First-principles data

| formula | space group | case | method | result | measured |
|---|---|---|---|---|---|
| Cs2ReCl6 | Fm-3m | - | DFT-r2SCAN | mh* (harmonic average over directions) 2.669 m₀; maximum site-projected spin moment 2.464 μ_B | - |
| strontium cobalt tin oxide Sr₅CoSn₃O₁₂ | Cm | - | DFT-r2SCAN | net spin moment 0.14 Bohr magnetons per atom | - |
| Nd₃NiB₃C₃ | P6₃/m | - | DFT-PBE | a 8.995 Å; c lattice constant 5.313 Å | - |
| magnesium copper chloride Mg₃CuCl₈ | - | isolated sheet, -0.8% biaxial strain in its plane | DFT-PBE | mean nearest-neighbor separation 2.456 Å; vertical height h between the lowest and highest atoms 2.814 Å; min. Mg–1NN distance 2.480 Å; longest Mg–neighbour distance in the first coordination sphere 2.535 Å | - |
| RbNaO₈Cl₂ | R3m | - | PBE0@PBE | calculated direct gap Eg,dir 7.109 eV | - |
| WAs₂O₇ | P2₁/c | +1.6% biaxial strain in the (010) plane | DFT (LDA) | effective mass of electrons 1.05 m₀ | - |
| wurtzite gallium nitride | P6₃mc | -1.5% biaxial strain in the (0001) plane | r²SCAN+D3(BJ)-ATM | effective mass of electrons 0.19 m₀ | unstrained GaN (P63mc): electron mass 0.22 m_e (300 K, experimental literature value) |
| MoSiC2 | P3m1 | +3% biaxial strain in the (10-10) plane | DFT-r2SCAN | mean carrier speed at the Fermi energy 3.563 10⁵ m/s; energy difference ΔE with respect to the unstrained lattice 28.55 meV/atom; mean in-plane normal stress in the tension-positive convention 12.59 GPa | - |
| GeSi₇ | Pm | - | DFT-PBEsol | calculated band-gap energy 0.20 eV | - |
| NbSe2 | - | sheet, -1.5% biaxial strain in its plane | DFT-r2SCAN | electron work function 5.66 eV | - |
| L21 FeCo₂Si | - | - | DFT-PBEsol | mean carrier speed at the Fermi energy 2.688 10⁵ m/s; maximum site-projected spin moment 2.683 μ_B | ordered moment 2.6 μB (L2_1 full Heusler, for Fe, 300 K, XMCD at L2) |
| cadmium tin oxide CdSn₃O₄ | Cm | - | PW91 | effective mass of electrons 0.44 m₀ | - |
| cesium palladium iodide Cs₂PdI₆ | I4/mmm | +0.5% biaxial strain in the (001) plane | DFT-PBEsol | εzz (z normal to the (001) plane) -0.107 % | - |
| NbMoS4 | R3m | - | optB88-vdW | volume 18.8 Å3/atom | - |
| Pb₂SeTe | Pm | +3% biaxial strain in the (010) plane | DFT-r2SCAN | volume 33.6 Å3/atom | - |
| orthorhombic lanthanum chromite | - | on the lattice of YCrO3 | DFT-PBE | maximum site-projected spin moment 2.242 μ_B | unstrained LaCrO3 (Pnma): ordered moment 2.49 μB (powder, for Cr, neutron diffraction) |
| HfWTi2O8 | Imm2 | - | DFT-r2SCAN | maximum site-projected spin moment 1.110 μ_B | - |
| BaSrZr2O6 | R3m | +2.25% biaxial strain in the (0001) plane | DFT-PBEsol | εzz (z normal to the (0001) plane) -1.824 % | - |
| SnGe | F-43m | - | GFN1-xTB (tight binding) | ΔE relative to P2/c 123.4 meV/atom | - |
| Hg₂V₂OF₆ | I4₁/amd | - | PBE+U | maximum site-projected spin moment 2.300 μ_B | - |
| indium gallium antimonide InGa₃Sb₄ | Amm2 | - | SevenNet-0 (machine-learned potential) | ΔHf -0.13 eV atom⁻¹ | - |
| gallium aluminum arsenide GaAl₅As₆ | Cm | - | DFT-PBE | volume 23.7 Å3/atom | - |
| moissanite-6H (silicon carbide) | - | - | DFT-PBEsol | total (electronic + ionic) dielectric constant 10.6 | static permittivity 9.7 (6H) |
| tantalum niobium phosphide TaNb₂P₃ | P3̄m1 | - | SevenNet-0 (machine-learned potential) | ΔHf -0.86 eV atom⁻¹ | - |